{"compound": "GeFe2O4", "space_group": "Fd-3m", "method": "PW91", "net spin moment [μB/atom]": 1.14}
{"compound": "IrCo3Ni2 (10-10) surface", "space_group": "P-3m1", "system": "d_slab = 6.6 Å", "method": "DFT (PBEsol)", "net spin moment [μB/atom]": 1.11}
{"compound": "MoRu", "space_group": "Pm-3m", "method": "DFT-LDA", "net spin moment [μB/atom]": 0.00}
{"compound": "CoPd", "space_group": "P-6m2", "method": "DFT (PBEsol)", "net spin moment [μB/atom]": 1.12, "expt.": "CoPd (alloy, Fm-3m): saturation moment per atom 1.165 μB (magnetic induction)"}
{"compound": "Fe2CoMn (110) surface", "space_group": "P4/mmm", "system": "d_slab = 5.9 Å", "method": "DFT (PBEsol)", "net spin moment [μB/atom]": 2.23}
{"compound": "NiFe (11-20) surface", "space_group": "P-6m2", "system": "d_slab = 7.4 Å", "method": "DFT (PBE)", "net spin moment [μB/atom]": 1.72}
{"compound": "KFe2As2 (101) surface", "space_group": "I4/mmm", "system": "d_slab = 7.1 Å", "method": "DFT (PBEsol)", "net spin moment [μB/atom]": 0.63}
{"compound": "Ru9Hg3B2C", "space_group": "P-3m1", "method": "AM05", "net spin moment [μB/atom]": 0.05}
{"compound": "CoAg", "space_group": "R-3m", "method": "r2SCAN meta-GGA", "net spin moment [μB/atom]": 0.94}
{"compound": "hcp Co (0001) surface", "system": "d_slab = 13.9 Å", "method": "DFT (PBEsol)", "net spin moment [μB/atom]": 1.58}
{"compound": "L12 MnPt3", "space_group": "Pm-3m", "system": "(111) surface, 4.5 Å film", "method": "DFT (PBE)", "net spin moment [μB/atom]": 1.17}
{"compound": "L12 Fe3Pt", "space_group": "Pm-3m", "system": "(111) surface, 4.2 Å film", "method": "DFT (PBEsol)", "net spin moment [μB/atom]": 2.22}